First-principles data

crystal, space group, case, method, result, experimental value
AgBiIn2NiSb, "C2, monoclinic", at 8 GPa, r²SCAN, cell parameter a 5.473 angstrom; b-axis lattice constant 9.557 angstrom; unit-cell parameter c 5.317 angstrom; volumetric mass density 10.01 g/cm3; nearest-neighbor distance averaged over all atoms 2.789 angstrom; shortest In–X distance (X in the first shell) 2.828 angstrom, -
MoAs, P-6m2, -, r²SCAN, cell parameter a 3.350 angstrom; unit-cell parameter c 3.323 angstrom; volumetric mass density 8.787 g/cm3; nearest-neighbor distance averaged over all atoms 2.550 angstrom; shortest As–X distance (X in the first shell) 2.550 angstrom; first-shell As bond distance (max.) 2.550 angstrom, -
MnV2, "I4/mmm, tetragonal", -1% biaxial strain in the (110) plane, r²SCAN, cell parameter a 2.873 angstrom; unit-cell parameter c 8.721 angstrom; volumetric mass density 7.237 g/cm3; nearest-neighbor distance averaged over all atoms 2.451 angstrom; shortest Mn–X distance (X in the first shell) 2.451 angstrom; first-shell Mn bond distance (max.) 2.483 angstrom, -
AlO6Pb2Ta, "P4/mmm, tetragonal", -, HSE, cell parameter a 3.945 angstrom; unit-cell parameter c 7.831 angstrom; volumetric mass density 9.788 g/cm3; nearest-neighbor distance averaged over all atoms 2.085 angstrom, -
Hg4SiGe3Te4, P3m1, -2.25% biaxial strain in the (0001) plane, r²SCAN, cell parameter a 8.192 angstrom; unit-cell parameter c 5.774 angstrom; volumetric mass density 7.714 g/cm3; nearest-neighbor distance averaged over all atoms 2.812 angstrom; shortest Te–X distance (X in the first shell) 2.709 angstrom; first-shell Te bond distance (max.) 2.842 angstrom, -
NSc2Zr, "Immm, orthorhombic", -, r²SCAN, cell parameter a 3.283 angstrom; b-axis lattice constant 4.475 angstrom; unit-cell parameter c 9.997 angstrom; volumetric mass density 4.412 g/cm3; nearest-neighbor distance averaged over all atoms 2.237 angstrom, -
CdMgS4Zn2, "P-42m, tetragonal", -, HSE, cell parameter a 5.575 angstrom; unit-cell parameter c 5.645 angstrom; volumetric mass density 3.745 g/cm3; nearest-neighbor distance averaged over all atoms 2.397 angstrom; shortest Cd–X distance (X in the first shell) 2.523 angstrom; first-shell Cd bond distance (max.) 2.523 angstrom, -
Ge3NiSr, "I4mm, tetragonal", -, r²SCAN, cell parameter a 4.363 angstrom; unit-cell parameter c 9.975 angstrom; volumetric mass density 6.371 g/cm3; nearest-neighbor distance averaged over all atoms 2.547 angstrom, -
HfPt2Se8Sn, "P2/m, monoclinic", -1.2% uniaxial strain along [100], r²SCAN+D3(BJ), cell parameter a 6.308 angstrom; b-axis lattice constant 3.768 angstrom; unit-cell parameter c 11.89 angstrom; volumetric mass density 7.749 g/cm3; nearest-neighbor distance averaged over all atoms 2.554 angstrom; shortest Se–X distance (X in the first shell) 2.516 angstrom, -
Ga2H2Sr, "P-3m1, trigonal", -, GGA-PBEsol, cell parameter a 4.354 angstrom; unit-cell parameter c 4.581 angstrom; volumetric mass density 5.057 g/cm3; nearest-neighbor distance averaged over all atoms 1.864 angstrom, "a = 4.393, c = 4.699 Å (diffraction)"
AlCs2F6Na, "Fm-3m, cubic", -, r²SCAN, cell parameter a 8.598 angstrom; volumetric mass density 4.491 g/cm3; nearest-neighbor distance averaged over all atoms 2.143 angstrom; mean F NN distance 1.837 angstrom, "a = 8.628 Å (cubic elpasolite, high-pressure form)"
LaRu2Si2N, I4/mmm, -, r²SCAN, cell parameter a 4.100 angstrom; unit-cell parameter c 11.44 angstrom; volumetric mass density 7.102 g/cm3; nearest-neighbor distance averaged over all atoms 2.130 angstrom; mean Si NN distance 1.736 angstrom, -